rock-salt lithium chloride, -0.8% uniaxial strain along [001] / PBEsol / calculated electronic band gap: 6.39 eV [lab value: unstrained LiCl (NaCl structure, Fm-3m): band gap 9.4 eV]
GeBi₂Te₄ (space group R3m, no. 160), -3% biaxial strain in the (0001) plane / rVV10 / a-axis lattice constant: 4.290 Å / length of lattice vector c: 43.76 Å / volumetric mass density: 7.148 g cm⁻³ / mean NN distance: 3.046 Å / shortest bond length from Ge to its first coordination sphere: 2.865 Å / longest Ge bond length in the first coordination shell: 2.865 Å [lab value: unstrained GeBi2Te4 (hexagonal, R-3m): density 7.54 g/cm³]
Li₂ClI (space group P4mm, no. 99) / PBE+D3(BJ) (remark: without LO-TO splitting) / maximum zone-center phonon frequency (no LO-TO splitting): 355 cm⁻¹
LaSr₂NbO₆ (space group P4/mmm, no. 123) / PBE / volume per atom: 16.4 Å^3/atom
CoPd₂Ni₃ (space group Amm2, no. 38), -2.4% biaxial strain in the (001) plane / EAM (force field) / volume per atom: 12.3 Å^3/atom
BaSrHfZrO₆ (space group F4̄3m, no. 216) / r²SCAN / a-axis lattice constant: 8.315 Å / volumetric mass density: 6.825 g cm⁻³ / mean NN distance: 2.244 Å / shortest bond length from Sr to its first coordination sphere: 2.940 Å / longest Sr bond length in the first coordination shell: 2.940 Å
Ti₂NbN₃ (space group Immm, no. 71), +2% biaxial strain in the (100) plane, other dimensions held / PET-MAD-S 1.6 (machine-learned potential) / elastic strain energy: 14.66 meV/atom / average in-plane normal stress (+ tensile, − compressive): 11.18 GPa
CdSnO2 (space group P4/nmm), at 0.5 GPa / HSEsol / calculated electronic band gap: 1.64 eV
TaWS₂Se₂ (space group P6̄m2, no. 187) / optB88-vdW / volume per atom: 20.6 Å^3/atom
Ba3Mg2Bi3 (space group P-4m2) / PBE / volume per atom: 40.1 Å^3/atom
TiWMoAl (space group F4̄3m, no. 216) / revTPSS / volume per atom: 15.4 Å^3/atom
In₂GaAl₂Sb₅ (space group Imm2, no. 44), +4.5% shear strain between [010] and [100] / PBE / elastic strain energy: 3.549 meV/atom / shear component of the stress tensor: 0.768 GPa
KLiNb₂O₆ (space group R3m, no. 160), +1.6% biaxial strain in the (0001) plane, other dimensions held / SCAN / conduction-band effective mass: 1.81 m0
Ga₇SbAs₈ (space group Pm, no. 6) / r²SCAN / average DOS within approximately ±0.4 eV of the Fermi level: 0.152 states/eV per atom
Ba₄PbSn₅O₁₅ (space group P4/mmm, no. 123) / WC (remark: doubtful: the gap is so narrow that the bands may be inverted) / orientationally averaged effective hole mass (harmonic average): 1.714 m0
MoPBr (space group P6̄m2, no. 187), at 6 GPa / PBE+D3(BJ) / relative volume variation: -6.585 %
Pb₂SnTiO₆ (space group Pmm2, no. 25), on the lattice of Ba2SnTiO6 / PBE / calculated Eg^dir: 1.859 eV
Ge3Hf2SnO9 (space group P3m1) / MACE-MPA-0 (machine-learned potential) / C44: 32.80 GPa / VRH Poisson's ratio: 0.324 / polycrystalline longitudinal sound velocity: 5.073 km/s / transverse sound velocity vt of the polycrystalline aggregate: 2.591 km/s / elastic-constant Debye temperature TD: 355.1 K
LuNi₂Si₂ (space group I4/mmm, no. 139), -3% biaxial strain in the (001) plane, other dimensions held / r²SCAN (remark: without LO-TO splitting) / maximum zone-center phonon frequency (no LO-TO splitting): 470 cm⁻¹
TiMoGe₂ (space group P6̄m2, no. 187), +2.4% biaxial strain in the (0001) plane / r²SCAN / a-axis lattice constant: 3.114 Å / length of lattice vector c: 7.736 Å / volumetric mass density: 7.387 g cm⁻³ / mean NN distance: 2.621 Å / shortest bond length from Ge to its first coordination sphere: 2.600 Å / longest Ge bond length in the first coordination shell: 3.114 Å
ruthenium (space group Fm3̄m, no. 225) / PBE / volume per atom: 13.7 Å^3/atom [lab value: Ru (P63/mmc): volume 13.57 Å³/atom (diffraction)]
HfSSe (space group P3m1, no. 156) / rVV10 (remark: without LO-TO splitting) / maximum zone-center phonon frequency (no LO-TO splitting): 291 cm⁻¹
LaH₂F (space group P6/mmm, no. 191), -0.8% uniaxial strain along [11-20] / WC / elastic strain energy: 0.439 meV/atom / tension-positive uniaxial stress: -0.789 GPa
Mn₂TeSe (space group P3m1, no. 156), spins ferromagnetic / optB88-vdW / calculated electronic band gap: 0.00 eV [lab value: Mn2TeSe (alloy, P63mc): band gap 2.7 eV (film, UV-visible optical transmission)]
orthorhombic platinum silicide / MACE-MPA-0 (machine-learned potential) / total-energy difference E − E_P213: -226.6 meV/atom
GST124 (space group R3̄m, no. 166), -2.25% uniaxial strain along [1-100], other dimensions held / PBEsol / mean NN distance: 2.942 Å / shortest bond length from Te to its first coordination sphere: 2.890 Å / longest Te bond length in the first coordination shell: 3.236 Å
AuInAsCl (space group R3m, no. 160) / AM05 (remark: doubtful: the gap is so narrow that the bands may be crossed or inverted) / calculated Eg^dir: 0.100 eV
MnFe₂Pd₄Ni₅ (space group Pmm2, no. 25) / SevenNet-l3i5 (machine-learned potential) / lowest zone-center optical phonon frequency (negative if imaginary): 78.42 cm⁻¹
YGa2BN4 (space group P3m1) / r²SCAN / calculated electronic band gap: 2.06 eV
HfSnSe4 (space group P3m1), at 1.5 GPa / PBE / calculated Eg^dir: 1.108 eV
oP10-iron tetraboride, at 7.5 GPa / PBEsol / longest Fe bond length in the first coordination shell: 2.211 Å / relative volume variation: -2.482 %
InGa₂N₃ (space group I4̄m2, no. 119) / r²SCAN / calculated electronic band gap: 1.03 eV